DFT results

Ag2GeTeS2 [Cmc21, no. 36] by hybrid DFT (HSE06) => computed VBM–CBM gap 1.39 eV
Ta3Nb2B6 [Amm2] by DFT (r2SCAN) => computed VBM–CBM gap 0.00 eV
Sr3GeO [Pnma] by r²SCAN+rVV10 => computed VBM–CBM gap 0.54 eV
delafossite ScAgO2 [R-3m, no. 166] by hybrid DFT (HSE06) => computed VBM–CBM gap 3.53 eV; vs experiment: optical gap 3.8 eV (powder, diffuse reflectance)
double perovskite WMnBa2O6 [Fm-3m, no. 225] by hybrid DFT (HSE06) => computed VBM–CBM gap 3.33 eV
La3SbN2 [P21/m] by r²SCAN+rVV10 => computed VBM–CBM gap 0.00 eV
In2O5P [C2/m, no. 12] by DD-RSH-CAM with spin-orbit coupling => computed VBM–CBM gap 4.18 eV
AlMgLiH6 [R3, no. 146] by hybrid DFT (HSE06) => computed VBM–CBM gap 4.02 eV
tetragonal zircon BiVO4 [I41/amd] by hybrid DFT (HSE06) => computed VBM–CBM gap 3.87 eV
BeZn3Se4 [P-43m, no. 215] by r²SCAN+rVV10 => computed VBM–CBM gap 2.49 eV
CuNaSe2 [Pnnm, no. 58] by hybrid DFT (HSE06) => computed VBM–CBM gap 0.93 eV
Zn2Sb2O7 [C2/c, no. 15] by GW (G0W0@r²SCAN) => computed VBM–CBM gap 4.28 eV